DFT results

crystal & symmetry & system & functional & remark & highest-frequency Γ mode without LO–TO splitting [1/cm] & experimental value \\
\hline
Ag$_3$SO$_4$F & P-43m & pressure: 4 GPa & PET-MAD-S 1.6 (machine-learned potential) & without LO-TO splitting & 1041 & - \\
ZnSc$_2$GeN$_4$ & I-4 & using the ZnSc$_2$SnN$_4$ cell parameters & PET-MAD-S 1.6 (machine-learned potential) & without LO-TO splitting & 621 & - \\
rocksalt HfN & Fm-3m & +3.6% [001]/[110] shear strain & r²SCAN & without LO-TO splitting & 495 & - \\
Ti$_2$PtPd$_3$ & Pmm2 & - & PET-OMAD-S (machine-learned potential) & without LO-TO splitting & 237 & - \\
MgZn$_2$O$_3$ & P3m1 & - & PBEsol & without LO-TO splitting & 583 & - \\
PtAg$_3$ & Pm-3m & +2% [111] uniaxial strain & PBEsol & without LO-TO splitting & 188 & - \\
ordered SrRu$_2$Si$_{1.5}$Ge$_{0.5}$ & Amm2 & pressure: 2.5 GPa & MACE-MPA-0 (machine-learned potential) & without LO-TO splitting & 365 & - \\
SrAgPt$_2$Sn & I-4m2 & - & PET-MAD-S 1.6 (machine-learned potential) & without LO-TO splitting & 158 & - \\
LaCuAuGe$_2$ & I-4m2 & - & PET-OMat-S (machine-learned potential) & without LO-TO splitting & 230 & - \\
WRu3Si4 & R3 & - & HSE06 & without LO-TO splitting & 449 & - \\
MnGa & P213 & - & PET-OMat-S (machine-learned potential) & without LO-TO splitting & 263 & - \\
BeZn$_3$SeTe$_3$ & R3m & - & r²SCAN & without LO-TO splitting & 479 & - \\
CdGa$_2$S$_4$ & I-4 & using the CoGa$_2$S$_4$ cell parameters & MACE-MPA-0 (machine-learned potential) & without LO-TO splitting & 386 & unstrained CdGa2S4 (I-4): highest zone-centre phonon 363 cm⁻¹ (single crystal, room-temperature Raman) \\
tetragonal AgGaS$_2$ & - & +1.5% [001] uniaxial strain & N12 & without LO-TO splitting & 353 & unstrained AgGaS2 (I-42d): highest zone-centre phonon 368.3 cm⁻¹ (E(TO) mode) \\
epsilon-FeSi & P2$_1$3 & +3% biaxial strain parallel to (001), zero out-of-plane strain & PBEsol & without LO-TO splitting & 443 & unstrained FeSi (cubic B20, P213): highest zone-centre phonon 436 cm⁻¹ (Raman scattering) \\
Ir2Rh & Immm & - & SevenNet-l3i5 (machine-learned potential) & without LO-TO splitting & 171 & - \\
rhombohedral V$_2$O$_3$ & - & under biaxial strain of -1% in the (10-10) plane & MACE-MPA-0 (machine-learned potential) & without LO-TO splitting & 653 & - \\
In$_2$BiSbS$_2$ & Cm & -3% [010] uniaxial strain & SevenNet-0+D3(BJ) (machine-learned potential) & without LO-TO splitting & 257 & - \\
TaW$_3$Mo$_4$ & Pmmm & using the TaNb$_3$Mo$_4$ cell parameters & PET-OMat-S (machine-learned potential) & without LO-TO splitting & 234 & - \\
AcLaTl2Se2S2 & P2/m & - & r²SCAN & without LO-TO splitting & 225 & - \\
Sc$_2$MgO$_4$ & R3m & - & PBEsol & without LO-TO splitting & 650 & - \\
beta-B$_2$O$_3$ & Cmc2$_1$ & - & PBEsol & without LO-TO splitting & 1243 & - \\
stannite Cu$_2$ZnGeSe$_4$ & - & +5.4% [001]/[100] shear strain & BEEF-vdW & without LO-TO splitting & 248 & - \\
In4Al2N5As & P3m1 & - & PET-MAD-S 1.6 (machine-learned potential) & without LO-TO splitting & 789 & - \\